First-principles data

AgMnSnSe4 [Imma] was studied in MVS, where its total magnetic moment per atom equals 0.55 μB per atom.
FeBr2 [C2/m] was studied in rVV10 (remark: not the ground state), where its total magnetic moment per atom equals 0.00 μB per atom. When FeBr2 (P-3m1) is measured, the saturation moment per atom is 1.416 μB (in a saturating field, 4.2 K, magnetization above the metamagnetic transition at 3.15 T).
Within HISS, NpO2F2 [R-3m] (+1% uniaxial strain along [11-20]) is found to have a total magnetic moment per atom of 0.20 μB per atom.
Within DFT (LDA), FeRhPt4 [Amm2] (on the lattice of FeRhNi4) is found to have a total magnetic moment per atom of 0.56 μB per atom.
MnSbS2Br [C2/m] (-3% biaxial strain in the (001) plane) was studied in DFT (r2SCAN), where its total magnetic moment per atom equals 1.00 μB per atom.
Within hybrid DFT (HSE06), SrNi2O6 [P-31m] (on the lattice of SrPt2O6) is found to have a total magnetic moment per atom of 0.22 μB per atom.
Within DFT (PBEsol), ZrMnPt2 [P4/mmm] (on the lattice of ZrMnRh2) is found to have a total magnetic moment per atom of 0.00 μB per atom.
Within WC, Fe2NiZnP [P4/mmm] (remark: not the ground state) is found to have a total magnetic moment per atom of 0.82 μB per atom.
Within r2SCAN+rVV10, LiNiI4 [P2/m] is found to have a total magnetic moment per atom of 0.20 μB per atom.
Within SOGGA, Cs2CrClBr5 [I4mm] (+2.4% biaxial strain in the (001) plane) is found to have a total magnetic moment per atom of 0.23 μB per atom.
ScMn2Al5 [I4/mmm] was studied in DFT (LDA), where its total magnetic moment per atom equals 0.00 μB per atom.
GdOH [R-3m] (+3% biaxial strain in the (0001) plane, other dimensions held) was studied in mTASK, where its total magnetic moment per atom equals 2.33 μB per atom.
FePt3Pd12 [P4/mmm] was studied in EV93, where its total magnetic moment per atom equals 0.41 μB per atom.
Fe5Al2Si [Fmmm] was studied in DFT (PBEsol), where its total magnetic moment per atom equals 0.00 μB per atom.
Co2LiSi [Fm-3m] (on the lattice of Co2FeSi) was studied in BEEF-vdW, where its total magnetic moment per atom equals 0.00 μB per atom.
Within DFT (r2SCAN), Ti4NbCo5 [P4/mmm] (remark: doubtful) is found to have a total magnetic moment per atom of 0.47 μB per atom.
Within GAM, MnWCo3 [Cc] is found to have a total magnetic moment per atom of 1.15 μB per atom.
Within optB86b-vdW, VCo6Ge6 [P6/mmm] is found to have a total magnetic moment per atom of 0.13 μB per atom.
MnPt2PdCo2 [P4mm] was studied in r2SCAN+rVV10, where its total magnetic moment per atom equals 1.50 μB per atom.
Tl2CrFCl3 [Immm] was studied in DFT (PBEsol) (remark: doubtful: it relaxed to a cell whose proportions differ from the given one's by over 8%), where its total magnetic moment per atom equals 0.57 μB per atom.
MnS2 [Fmm2] was studied in PBEsol+SOC, where its total magnetic moment per atom equals 0.72 μB per atom.
ScVB2O6 [R-3] was studied in Hartree-Fock, where its total magnetic moment per atom equals 0.20 μB per atom.
CrAu4 [I4/m] (spins up-up-down) was studied in DFT (LDA), where its total magnetic moment per atom equals 0.23 μB per atom.
Fe2Ga2Se5 [P-3m1] (on the lattice of Fe2Ga2S5) was studied in rVV10, where its total magnetic moment per atom equals 0.59 μB per atom.
NiMnSb2O8 [Cmmm] was studied in DFT (PBEsol), where its total magnetic moment per atom equals 0.41 μB per atom.
Within r2SCAN+rVV10, CrAsS4 [C2/m] (started as C2/m (form 2)) is found to have a total magnetic moment per atom of 0.43 μB per atom.
Within PBEsol+SOC, Co4Fe3Pd [P-6m2] is found to have a total magnetic moment per atom of 1.79 μB per atom.
RbErS2 [R-3m] (at 4 GPa) was studied in DFT (PBEsol), where its total magnetic moment per atom equals 0.75 μB per atom.
VMnCoCu [Pmmm] was studied in DFT (r2SCAN) (remark: doubtful), where its total magnetic moment per atom equals 0.48 μB per atom.
BaVBr6 [R-3] was studied in hybrid DFT (HSE06), where its total magnetic moment per atom equals 0.12 μB per atom.
Pt2Ni [Cmcm] was studied in AM05, where its total magnetic moment per atom equals 0.40 μB per atom.
Within LDA+U, VOF2 [Imm2] (spins parallel) is found to have a total magnetic moment per atom of 0.25 μB per atom.